Simulation summary

ScS, (001)-oriented film, about 8 Å thick, with Y for the outermost Sc
functional: PBEsol
remark: doubtful
density of states within about 0.2 eV of the Fermi energy: 0.321 states/eV per atom

orthorhombic WTe2, freestanding sheet, 3 layers
functional: LDA
work function: 4.63 eV
measured: WTe2 (Pmn21): work function 4.9 eV ((001) face, laser ARPES)

calcite-type CoCO3
functional: r²SCAN
remark: not the ground state
formation energy per atom: -1.42 eV/atom
measured: formation enthalpy -723 kJ/mol

Al2Se3 (Cc), (010) surface, 10.0 Å film
functional: PBEsol
theoretical energy band gap: 1.75 eV
measured: bulk Al2Se3 (α, monoclinic, Cc): band gap 3.1 eV

YGaSe3 (P3m1), sheet, 1 layer
functional: LDA
remark: doubtful: the gap is so narrow that the bands may be crossed or inverted
theoretical direct band gap: 0.021 eV

TaV2C3 (P-62c)
functional: PBEsol
volume: 9.9 A^3/atom

InSbS2Te, freestanding sheet
functional: PBE+D3
remark: doubtful
E_vac − E_CBM: 5.14 eV

Nb2BP (P63/mmc), (11-20) surface, 5.0 Å film
functional: PBE
work function: 4.15 eV

trigonal CdZnS2 (No. 156), neutral Cd vacancy (site 3 of 4), 48-atom cell
functional: LDA
remark: doubtful: the moment doesn't fit the electron count, so bands are partly filled on this k-mesh
theoretical widest band gap in the vicinity of the Fermi level: 0.901 eV
theoretical HOMO-LUMO gap: 0.000 eV

orthorhombic GeSnO4 (010) surface (No. 65), 13.3 Å film
functional: vdW-DF
remark: doubtful: it includes the strain energy of another functional's geometry
surface energy γ: 0.94 J/m^2

orthorhombic HfTaSi (010) surface (No. 46), 9.5 Å film
functional: PBE
density of states within about 0.2 eV of the Fermi energy: 0.835 states/eV per atom

orthorhombic In3PSb2 (010) surface (No. 44), 13.4 Å film
functional: LDA
remark: doubtful: it includes the strain energy of another functional's geometry
surface energy γ: 0.52 J/m^2

MnBi2Te4, neutral Te vacancy (next to 3 Bi) in a sheet, 28-atom cell
functional: r²SCAN
remark: doubtful
E_vac − E_CBM: 4.30 eV

baddeleyite TiO2 (001) surface, 10.0 Å film
functional: r²SCAN
surface energy γ: 0.90 J/m^2
measured: TiO2 (rutile, P42/mnm): mean surface energy 2.2 J/m² (calorimetry)

Rb2PtS2 (Immm), (100) surface, 3.7 Å film
functional: HSE06
work function: 3.40 eV

orthorhombic NbTi (No. 65)
functional: LDA
density of states within about 0.2 eV of the Fermi energy: 1.653 states/eV per atom
average Fermi velocity: 3.720 10⁵ m/s

InGa3Sb3As (Amm2), neutral Sb vacancy (next to 2 Ga and 2 In), 32-atom cell
functional: HSE06
remark: doubtful: the step to a band edge, which was taken from another method's bands, may not hold here
theoretical HOMO-LUMO gap: 0.000 eV

AlB2-type MgB2
functional: LDA
density of states within about 0.4 eV of the Fermi energy: 0.226 states/eV per atom

tetragonal CsK (101) surface (No. 123), 11.7 Å film
functional: PBEsol
mean nearest-neighbor separation: 4.764 Å
extent of the slab's atomic coordinates along the surface normal: 8.254 Å
minimum interatomic distance: 4.700 Å

monoclinic Sc2TiSiO7 (No. 8), neutral O vacancy (site 4 of 5), 33-atom cell, from the pure elements
functional: PBEsol
defect formation energy: 6.14 eV

zinc-blende SiGe (110) surface (No. 216), 3.9 Å film, hydrogen-capped
functional: PBE
ionization potential: 5.00 eV

2H-SiC (P63mc), neutral Si vacancy, 36-atom cell, C-rich
functional: PBEsol
defect formation energy: 7.47 eV

orthorhombic MnFe2Ni3 (110) surface (No. 47), 4.0 Å film
functional: PBEsol
work function: 4.77 eV

IrCuAl4 (I422), Ag substituting for Cu, 1 in 4
functional: BLYP
density of states within about 0.4 eV of the Fermi energy: 0.433 states/eV per atom

GeSiO4 (Cmmm), neutral Ge vacancy, 24-atom cell
functional: PBE
remark: doubtful: the moment doesn't fit the electron count, so bands are partly filled on this k-mesh
total spin magnetic moment of the cell: 3.44 μ_B
largest on-site spin moment: 0.527 μ_B

trigonal Ga4Te3Se (No. 156), neutral antisite Ga on the Te sublattice (site 1 of 3), under +2.25% of biaxial strain in the (0001) plane, 32-atom cell, from the pure elements
functional: PBE+D4
remark: doubtful: it includes the strain energy of another functional's geometry
defect formation energy: 2.04 eV

SrCl2, (010)-oriented film, about 13 Å thick, with I for the outermost Cl
functional: revPBE+D3(BJ)
E_vac − E_CBM: 2.44 eV

orthorhombic InGa2P2As (No. 44)
functional: revTPSS
directionally averaged hole effective mass (harmonic mean): 0.157 m0

4H-Ag (0001) surface, 11.8 Å film
functional: LDA
surface energy γ: 1.14 J/m^2
measured: Ag (Fm-3m): mean surface energy 1.14 J/m² (crystal-vapor)

ZrSiS (P4/nmm)
functional: PBEsol
lattice constant a: 3.512 Å
unit-cell parameter c: 8.075 Å
ρ: 5.046 g/cc
mean nearest-neighbor separation: 2.587 Å
average distance between Zr and its 9 nearest neighbours: 2.731 Å
measured: a = 3.544, c = 8.055 Å (tetragonal layered, powder XRD), density 4.96 g/cm³ (tetragonal, calculated from X-ray cell)

Pb2SeS (P4/mmm), (110) surface, 9.2 Å film
functional: PBE0@PBE
E_vac − E_CBM: 3.20 eV

rhombohedral CdHgSSe (11-20) surface (No. 160), 8.5 Å film
functional: HSE03
ionization potential: 6.09 eV